Calculated properties

Y5Ru2O12 (No. 12), Rh dopant on a Ru site (Rh(Ru)), on 1 of 4 sublattice sites / HSE06 / theoretical widest gap near the Fermi level 1.655 eV / theoretical gap between filled and empty levels 1.655 eV / net spin moment of the cell 9 μB / largest spin moment on one atom 1.779 μB
Mg2GaAl3O8 (No. 160) / N12 / theoretical widest gap near the Fermi level 3.761 eV / theoretical gap between filled and empty levels 3.761 eV
Y2ScInN4 (No. 12) / HSE06 / theoretical widest gap near the Fermi level 1.940 eV / theoretical gap between filled and empty levels 1.940 eV
Lu2V2SeO7 (No. 1), distant dopant pair / r²SCAN / theoretical widest gap near the Fermi level 1.450 eV / theoretical gap between filled and empty levels 1.450 eV
K2BaMo2O8 (No. 166), Nb dopant on a Mo site (Nb(Mo)), on 1 of 4 sublattice sites / SCAN+rVV10 / theoretical widest gap near the Fermi level 4.171 eV / theoretical gap between filled and empty levels 0.067 eV
Ca2SnGeSe4 (No. 10), neutral Sn-site vacancy (V(Sn)), 32-atom host supercell / PBEsol0 / theoretical widest gap near the Fermi level 1.501 eV / theoretical gap between filled and empty levels 1.074 eV
SrClBr (No. 129), neutral Br-on-Cl antisite defect (Br(Cl)), 24-atom host supercell / evGW0@r2SCAN / theoretical widest gap near the Fermi level 6.474 eV / theoretical gap between filled and empty levels 6.474 eV
AgAlO2 (No. 33), Ge dopant on an Al site (Ge(Al)), on 1 of 8 sublattice sites / HSE06 / theoretical widest gap near the Fermi level 2.028 eV / theoretical gap between filled and empty levels 0.000 eV; vs measured: undoped AgAlO2 (Pna21): band gap 2.95 eV (powder)
minium (Pb3O4), Ca dopant on a Pb site (Ca(Pb)) (3-fold site), on 1 of 12 sublattice sites / HSE06 / theoretical widest gap near the Fermi level 2.048 eV / theoretical gap between filled and empty levels 2.048 eV; vs measured: undoped Pb3O4 (red lead, P42/mbc): band gap 2.25 eV
InAl5PAs5 (No. 1), neutral As-site vacancy (V(As)) (site 1 of 5), 36-atom host supercell / PBE0 / theoretical widest gap near the Fermi level 0.984 eV / net spin moment of the cell 1 μB / largest spin moment on one atom 0.079 μB
ordered ZnS0.125Se0.875 (No. 156) / PBEsol / theoretical widest gap near the Fermi level 1.299 eV / theoretical gap between filled and empty levels 1.299 eV
Zn7SeTe6 (No. 160), neutral Se-on-Te antisite defect (Se(Te)) (site 5 of 6), 42-atom host supercell / WC / theoretical widest gap near the Fermi level 0.692 eV / theoretical gap between filled and empty levels 0.692 eV
In5GaTeSe5 (No. 156), neutral In-site vacancy (V(In)) (site 1 of 5), 36-atom host supercell / HSE06+D3(BJ) / theoretical widest gap near the Fermi level 0.319 eV / theoretical gap between filled and empty levels 0.000 eV
Cu3PS2Se2 (No. 31), Te dopant on a Se site (Te(Se)) (site 1 of 2), on 1 of 8 sublattice sites / PBEsol / theoretical widest gap near the Fermi level 0.305 eV / theoretical gap between filled and empty levels 0.305 eV
Rb2CdSn (Cmcm), neutral Sn vacancy, 32-atom cell / HSE12 (remark: doubtful) / theoretical widest gap near the Fermi level 0.346 eV / net spin moment of the cell 0.000 μB
rhombohedral LaAlO3 (No. 167), Sc dopant on a La site (Sc(La)), on 1 of 8 sublattice sites / PBEsol / theoretical widest gap near the Fermi level 3.888 eV / theoretical gap between filled and empty levels 3.888 eV; vs measured: undoped LaAlO3 (R-3c): band gap 5.6 eV (single crystal, optical measurement)